Cu3Li [Pm-3m] / PBEsol / density of states within about 0.4 eV of the Fermi energy 0.297 states/eV per atom
In2Au4BiSb [Amm2], 2/2 SL / r2SCAN / density of states within about 0.4 eV of the Fermi energy 0.372 states/eV per atom
1T-niobium(IV) sulfide / MN15-L / density of states within about 0.4 eV of the Fermi energy 0.517 states/eV per atom
Hf2Zr2CuZnGa2 [R-3m], 2/2 SL / optB88-vdW / density of states within about 0.4 eV of the Fermi energy 0.678 states/eV per atom
Fe6SiGe [P-4m2], 2 + 2 superlattice / LDA / density of states within about 0.4 eV of the Fermi energy 0.924 states/eV per atom / spin polarization around the Fermi energy 5.75 % / G_Hill 98.06 GPa / Young's modulus (Voigt–Reuss–Hill average) 255.4 GPa / largest local magnetic moment (spin contribution) 1.957 μB / MAE (positive for easy axis) 0.000 meV atom⁻¹
UAuSn [P63/mmc] / HSE06 / density of states within about 0.4 eV of the Fermi energy 0.524 states/eV per atom / spin polarization around the Fermi energy 9.68 % / largest local magnetic moment (spin contribution) 2.531 μB; vs expt.: UAuSn (alloy, P63/mmc): ordered moment = 1.1 μB (for U, neutron powder diffraction)
IrIn4 [Fmmm] / r2SCAN / density of states within about 0.4 eV of the Fermi energy 0.561 states/eV per atom
TiNbBi [P4/nmm] / MS-PBEl (remark: doubtful: the average over energy may be far from the value at the Fermi level itself, and can even change the other way) / density of states within about 0.4 eV of the Fermi energy 0.671 states/eV per atom
NaPoS2 [I41/amd] / mTASK / density of states within about 0.4 eV of the Fermi energy 0.187 states/eV per atom
Hf2NiCu3Ga2 [P3m1] / optB86b-vdW / density of states within about 0.4 eV of the Fermi energy 0.459 states/eV per atom
TaNbS [P4mm], 1/1 SL / rVV10 / density of states within about 0.4 eV of the Fermi energy 0.594 states/eV per atom / G_Hill 54.95 GPa / Young's modulus (Voigt–Reuss–Hill average) 135.6 GPa / Hill-averaged Poisson ratio 0.233 / longitudinal acoustic velocity (polycrystalline average) 4.087 km s⁻¹ / transverse elastic wave velocity in the polycrystal 2.410 km s⁻¹
FeNiZn4CdAg [Pmm2], 2 + 2 superlattice / r2SCAN / density of states within about 0.4 eV of the Fermi energy 0.414 states/eV per atom / spin polarization around the Fermi energy -21.47 % / largest local magnetic moment (spin contribution) 2.726 μB
Mn2Co4SiGe [P4/mmm], 1/1 SL / r2SCAN / density of states within about 0.4 eV of the Fermi energy 0.331 states/eV per atom / spin polarization around the Fermi energy 73.92 % / largest local magnetic moment (spin contribution) 3.283 μB / orbital part of the moment on the most strongly magnetic element 0.011 μB
CrFeIrPt [Pmm2], 1/1 SL / PBEsol (remark: not the ground state; doubtful) / density of states within about 0.4 eV of the Fermi energy 1.008 states/eV per atom / spin polarization around the Fermi energy 9.35 % / largest local magnetic moment (spin contribution) 2.064 μB
CrMoB [P4/mbm], 1/1 SL / WC / density of states within about 0.4 eV of the Fermi energy 0.763 states/eV per atom
ZrTaV2Ge2 [P4mm] / LDA / density of states within about 0.4 eV of the Fermi energy 0.511 states/eV per atom
MoWCoNi [P4/nmm], 1 + 1 superlattice / LDA / density of states within about 0.4 eV of the Fermi energy 0.871 states/eV per atom / largest local magnetic moment (spin contribution) 0.000 μB
Ca2Pd4SnGeSi2 [P4mm], 2/2 SL / rMS-RPBEl / density of states within about 0.4 eV of the Fermi energy 0.487 states/eV per atom
TiPdNiAl [F-43m] / r2SCAN+rVV10 / density of states within about 0.4 eV of the Fermi energy 0.732 states/eV per atom
Ti2Rh [C2/m] / PBEsol / density of states within about 0.4 eV of the Fermi energy 1.024 states/eV per atom
gold(II) fluoride (AuF2) [Immm] / LDA / density of states within about 0.4 eV of the Fermi energy 0.338 states/eV per atom
Mg4NiPdAl2 [P-6m2], 1/1 SL / PBEsol / density of states within about 0.4 eV of the Fermi energy 0.345 states/eV per atom
Co2HfSi2 [I4/mmm] / PBEsol / density of states within about 0.4 eV of the Fermi energy 0.552 states/eV per atom
BaCaAg4Ge4 [P4/nmm], 2 + 2 superlattice / r2SCAN (remark: doubtful: the k-mesh, or the interpolation on it, may be too coarse) / density of states within about 0.4 eV of the Fermi energy 0.318 states/eV per atom